Simulation summary

We ran r²SCAN on Ta2WFe [P4/mmm] (spins ferromagnetic) and found that its total magnetic moment per atom is 0.2 μ_B/atom.

When orthorhombic RuYbSe3 [Pnma, #62] is calculated with GGA-PBEsol, the Voigt–Reuss–Hill shear modulus is 30.79 GPa, the Hill-averaged Young's modulus is 82.25 GPa, the Poisson's ratio from the Hill-averaged bulk and shear moduli is 0.336, the polycrystalline P-wave velocity is 3.805 km/s, the v_t (polycrystal) is 1.893 km/s and the Debye temperature from elastic constants is 233.9 K.

When Mn6N [P-31m] is calculated with PBEsol+DMFT, the largest local d moment surviving at long times in the paramagnet is 0.544 μB, the maximum instantaneous local moment of a d shell is 2.136 μB and the quasiparticle mass renormalization is 1.723.

When orthorhombic HgMgCd4Se4Te2 [Pmm2, #25] (4.5 GPa) is calculated with mTASK, the calculated band-gap energy is 1.7 eV.

We ran GGA-PBEsol on CsCl-type ScAs [Pm-3m, #221] and found that its electronic density of states near the Fermi level (within about 0.2 eV) is 0.903 states/eV per atom.

When tetragonal AlAuW2 [I4/mmm, #139] is calculated with LAK, the average volume per atom is 16 Å³/atom.

When trigonal Hg2PbS3 [P3m1, #156] is calculated with GGA-PBEsol, the E_f is -0.2 eV/atom.

When UAs [Fm-3m] is calculated with LDA, the E_f is -0.5 eV/atom. In the lab, it shows a formation enthalpy of -234.3 kJ/mol, or -1.214 eV/atom (298.15 K, National Bureau of Standards selected thermochemical value).

We ran GGA-PBEsol on monoclinic Sn3In3Pd4 [P2/c, #13] and found that its electronic density of states near the Fermi level (within about 0.4 eV) is 0.376 states/eV per atom.

When Ti5VC2 [Pm] is calculated with GGA-PBEsol, the electronic density of states near the Fermi level (within about 0.2 eV) is 0.794 states/eV per atom.

When orthorhombic Nb2PbO6 [Pmma, #51] is calculated with HSE, the calculated band-gap energy is 2.9 eV.

We ran GGA-PBEsol on rhombohedral CdZnCaSO6 [R3, #146] (remark: without LO-TO splitting) and found that its top zone-centre optical mode is 763 1/cm.

We ran r²SCAN on monoclinic ordered Mg0.25Zn0.75Te0.25Se0.75 [Cm, #8] and found that its electron effective mass is 0.15 m_e.

We ran GGA-PBEsol on orthorhombic Ni2PdPtFe4 [Cmmm, #65] (10 GPa) and found that its average volume per atom is 12 Å³/atom.

We ran rVV10 on hexachlorobenzene (C6Cl6) (+0.5% (100) biaxial strain) and found that its average volume per atom is 18 Å³/atom.

When monoclinic Zn5SnS3TeSe2 [Cm, #8] is calculated with r²SCAN, the average volume per atom is 24 Å³/atom.